r2SCAN meta-GGA run on Br9Cs3P2 [No. 164] finished: volume = 34.3 Å³ per atom
DFT (PBEsol) run on NbSi8Ti2V [No. 21] finished: density = 4.707 g cm⁻³, mean NN distance = 2.504 Å, cell length a = 8.160 Å, unit-cell parameter b = 8.492 Å, unit-cell parameter c = 4.727 Å, average distance from V to its 10 nearest neighbors = 2.620 Å
DFT (PBEsol) run on Hf2ZrTi5N4 [Amm2] finished: formation energy per atom = -1.43 eV per atom
DFT (PBEsol) run on P2Zr [No. 62], V(Zr)^0, supercell of 24 atoms finished: mean radial displacement of the defect's first coordination shell (positive outward) = -0.047 Å, maximum atomic displacement in the host lattice = 0.243 Å
optB88-vdW run on S2W, two-dimensional crystal finished: calculated band gap = 1.84 eV
PBE+D3(BJ) run on HfSSe [Cm], sheet, 1 layer finished: ionization potential (IP) = 5.75 eV
GLLB-SC run on O5Ta2 [No. 12], V(O)^0 (site 3 of 3), supercell of 28 atoms finished: calculated maximum bandgap in the neighbourhood of the Fermi energy = 2.506 eV, calculated occupied-unoccupied gap = 2.155 eV [experiment: undoped O5Ta2 (Amm2): band gap 4.0 eV (powder, diffuse reflectance)]
MACE-MPA-0 (machine-learned potential) run on rhombohedral AgSbTe2, Mg(Ag), sublattice concentration 1/7 finished: substitution energy E_sub = -1.15 eV
DFT (PBEsol) run on AlCo [P-6m2], (11-20) surface, 4.1 Å film finished: net spin moment = 0.39 μ_B/atom
HSE06@PBE run on Al2B3P5 [No. 8] finished: calculated band gap = 1.28 eV
r2SCAN meta-GGA run on GeSiW [No. 63], (001) slab, 7.0 Å thick film finished: work function = 4.41 eV
DFT (PBE) run on Zn5S4Te [I-4m2], (100) surface, 6.0 Å film finished: mean NN distance = 2.343 Å, extent of the slab's atomic coordinates along the surface normal = 4.736 Å, min. internuclear distance = 2.297 Å
PET-OMat-S (machine-learned potential) run on Al4TaTi [No. 38], V(Al)^0 (site 2 of 4), 36-atom supercell, elemental reference states finished: E_form = 1.47 eV
rVV10 run on MgO4Sn3 [No. 38] finished: reciprocal of the direction-averaged inverse hole effective mass = 0.978 m_0, isotropic shear modulus μ (Hill approximation) = 20.37 GPa, modulus of elasticity (Hill average) = 50.95 GPa
DFT (PBEsol) run on HfN2Ti [No. 12], (010) slab, 13.9 Å thick film finished: mean NN distance = 2.101 Å, extent of the slab's atomic coordinates along the surface normal = 12.27 Å, min. internuclear distance = 1.998 Å
PBEsol+D3(BJ) run on BeSSe2Zn2 [No. 156], (11-20) slab, 9.5 Å thick film finished: ionization potential (IP) = 5.77 eV
MS2 run on AlAsIn2P2 [No. 156], Se(P) (next to 3 Al and 1 In), sublattice concentration 1/8 (remark: doubtful: it includes the strain energy of another functional's geometry) finished: substitution energy E_sub = 0.63 eV
DFT-LDA run on CoCuAl2 [Cmmm] finished: formation energy per atom = -0.31 eV per atom
DFT (PBEsol) run on BrCl3Cu4 [No. 156], S(Cl) (site 3 of 3), sublattice concentration 1/12 finished: cell length a = 3.761 Å, unit-cell parameter c = 12.55 Å, ⟨d⟩ from the doped site to its 4 NNs = 2.155 Å, ΔV_atom/V_atom = -0.139 %
DFT (PBEsol) run on orthorhombic tridymite (SiO2) [C2221], As substituting for O (site 2 of 3), 12.5% As finished: ⟨d⟩ from the doped site to its 2 NNs = 2.339 Å
PBE+SOC run on GeHSn, two-dimensional crystal finished: calculated band gap = 0.61 eV
rev-vdW-DF2 run on GeSb2SeTe3 [R3m], sheet, 1 layer (remark: doubtful) finished: ionization potential (IP) = 4.86 eV
optB86b-vdW run on Ge2HfSi4Ta2 [No. 21], (001) slab, 20.1 Å thick film finished: work function = 4.43 eV
HSE06@PBE run on Pb2SSe [No. 160], (11-20) slab, 6.3 Å thick film finished: ionization potential (IP) = 4.74 eV